crystal	symmetry	system	functional	remark	volume [Å³/atom]	experiment
monoclinic AgCuS$_2$	P2$_1$/c	+1.5% isotropic strain within the (001) plane	PET-OMat-S (machine-learned potential)	doubtful: it relaxed to a cell whose proportions differ from the given one's by over 8%	19	-
4H-silver	P6$_3$/mmc	-	SCC-DFTB (tight binding)	-	19	volume 18.04 Å³/atom (diffraction)
sulvanite-type Cu3TaS4	P-43m	-	MACE-MPA-0 (machine-learned potential)	-	21	-
trigonal CdAs$_2$O$_6$ (cadmium metaarsenate)	P$\bar{3}$1m	-	PET-OMat-S (machine-learned potential)	-	12	volume 10.91 Å³/atom (293 K, diffraction)
rhombohedral GeTiO$_3$	R$\bar{3}$	-	DFT-PBEsol	-	14	-
tetragonal K$_2$NaScF$_6$	P4/mmm	-0.8% isotropic strain within the (110) plane	DFT-PBE	-	16	unstrained K2NaScF6 (Fm-3m): volume 15.20 Å³/atom (diffraction)
tetragonal Sr$_2$GaAsN$_4$	P4mm	-	DFT-PBEsol	-	14	-
rhombohedral ordered Sc$_{0.5}$Ga$_{0.5}$N	R$\bar{3}$m	-	PET-OMAD-S (machine-learned potential)	-	10	-
cubic Rb$_2$AgSbCl$_6$	Fm$\bar{3}$m	-	PET-MAD-S 1.6 (machine-learned potential)	-	30	-
AgSbSe2	P4/mmm	+1.5% uniaxial strain along [110]	DFT (LDA)	-	23	-
MgTiTa2O8	P2	-	DFT-PBEsol	-	11	-
monoclinic ordered Mg$_{0.6}$Zn$_{0.4}$O	C2/m	-0.8% isotropic strain within the (001) plane	rigid-ion Morse (force field)	-	9	-
hexagonal Ga$_3$NSe$_3$	P$\bar{6}$2m	at a pressure of 4.5 GPa	PBE+D3(BJ)	-	22	-
RuCoNiGe6	P3m1	-	DFT-PBEsol	-	15	-
cubic Au$_2$Ge	Fd$\bar{3}$m	-	DFT-PBE	-	20	-
monoclinic Li$_2$GaAlO$_4$	C2/m	+3% isotropic strain within the (010) plane	PET-OMAD-S+D3(BJ) (machine-learned potential)	-	9	-
Mo2S3Se	P21/m	-	GFN1-xTB (tight binding)	doubtful: it relaxed to a cell whose proportions differ from the given one's by over 8%	19	-
B4 magnesium sulfide	-	-	PET-MAD-S 1.6 (machine-learned potential)	-	23	MgS (Fm-3m): volume 17.61 Å³/atom (diffraction)
hexagonal Ti$_3$B$_2$Si	P6$_3$/mmc	-	DFT-PBEsol	-	13	-
hexagonal KZnP	P6$_3$/mmc	-	PBE+D4	-	24	volume 24.48 Å³/atom (diffraction)
SiO2	P6222	+1.6% biaxial strain in the (11-20) plane	MACE-MPA-0 (machine-learned potential)	-	14	unstrained SiO2 (P6222): volume 13.23 Å³/atom (diffraction)
orthorhombic CsSrCl$_3$ (cesium strontium chloride)	Cmcm	+0.75% isotropic strain within the (100) plane	PBEsol+D3(BJ)	doubtful: it relaxed to a cell whose proportions differ from the given one's by over 8%	30	-
rhombohedral PbZnSeTe	R3m	-	DFT-PBE	-	35	-
orthorhombic Mn$_3$Fe$_5$	Cmm2	at a pressure of 3 GPa	MEAM (force field)	-	12	-